Calculated properties

Calculations on W2Mo2GeSi7 (P4mm) ((001) plane strained biaxially by +1.2%) with revTPSS yield a DOS within ~0.4 eV of E_F of 0.117 states/eV per atom. Calculations on Hf2Zr2TiN5 (I4mm) (sheared by +3.6% between the [001] and [110] axes) with DFT (LDA) yield a DOS within ~0.2 eV of E_F of 0.350 states/eV per atom, an energy relative to the unstrained structure of 5.573 meV/atom and a shear component of the stress tensor of 4.689 GPa. Calculations on ScBiO2Se (I4mm) with DFT (PBEsol) yield a hole eff. mass (directional harmonic avg.) of 0.456 m₀. Calculations on Al4P3As (Amm2) (uniaxial strain ∥ [010]: +1.2%) with DFT (PBEsol) (remark: doubtful) yield a static relative permittivity of 10.8. Experiment gives Li2PdO2 (Immm) a = 2.975, b = 3.74, c = 9.354 Å (diffraction, on the paper's own axes). Experiment gives unstrained Li2PdO2 (Li2CuO2 type, Immm) a density of 4.85 g/cm³ (single crystal, X-ray density, single-crystal X-ray diffraction). With DFT (PBEsol), we obtain for Li2PdO2 (Immm) (-2.25% uniaxial strain along [010]) a cell length a of 2.992 Å, a lattice parameter b of 3.691 Å, a unit cell dimension c of 9.145 Å, a ρ of 5.007 g/cc, a mean nearest-neighbour distance of 1.923 Å and a minimum first-shell distance around Li of 1.897 Å. Calculations on SnSi3C2Ge2 (Pmm2) (uniaxial strain ∥ [010]: +1.5%) with DFT (PBEsol) yield a DOS within ~0.2 eV of E_F of 0.221 states/eV per atom, an energy relative to the unstrained structure of 1.598 meV/atom and a uniaxial stress (tension positive) of 2.073 GPa. Experimentally, unstrained TiO2 (anatase, I41/amd) has an electron mass of 1 m_e (approximate). With DFT (PBE), we obtain for titanium dioxide (TiO2) (P3_121) (uniaxial strain ∥ [11-20]: +0.5%) an electron effective mass m* of 1.19 m₀. Calculations on BaSrHf2O6 (Fm-3m) (+1% biaxial strain in the (111) plane, other dimensions held) with DFT (PBE) yield a mean nearest-neighbour distance of 2.279 Å, a minimum first-shell distance around Hf of 2.107 Å and a d_max from Hf to its first coordination shell of 2.107 Å. With DFT (PBEsol), we obtain for ZrTiSi2 (Cmmm) a formation energy from the elements of -0.60 eV atom⁻¹. With DFT (PBEsol), we obtain for Hf2Zr2C3N (R3m) (+3% uniaxial strain along [0001]) a mean atomic volume of 12.5 Å^3/atom. Calculations on Cd2Ge2N3Br3 (R3) with SevenNet-0 (machine-learned potential) yield a mean atomic volume of 19.0 Å^3/atom. Calculations on HgMgS2 (Cm) with DFT (PBE) yield a hole eff. mass (directional harmonic avg.) of 0.470 m₀. In the lab, unstrained As2O5 (phase not stated) shows a density of 4.32 g/cm³ (amorphous powder). Calculations on arsenic pentoxide (As2O5) (Fdd2) ((100) plane strained biaxially by +2.4%) with DFT (PBEsol) yield a cell length a of 8.462 Å, a lattice parameter b of 18.17 Å, a unit cell dimension c of 5.802 Å, a ρ of 3.422 g/cc, a mean nearest-neighbour distance of 1.685 Å and a minimum first-shell distance around As of 1.624 Å. In the lab, BiSe (Fm-3m) shows a volume of 26.87 Å³/atom (diffraction). Calculations on nevskite (bismuth monoselenide) with DFT (LDA) yield a mean atomic volume of 28.2 Å^3/atom. In experiments on BiNbO4 (Pnna), the optical gap is 3.08 eV (at an unstated temperature, by diffuse reflectance, on a polycrystal). With SCAN, we obtain for bismuth niobate (BiNbO4) (Pnna) a theoretical band gap of 3.32 eV. Calculations on In5GaPAs5 (P3m1) ((0001) plane strained biaxially by +0.75%) with DFT (PBEsol) yield a mean atomic volume of 27.1 Å^3/atom.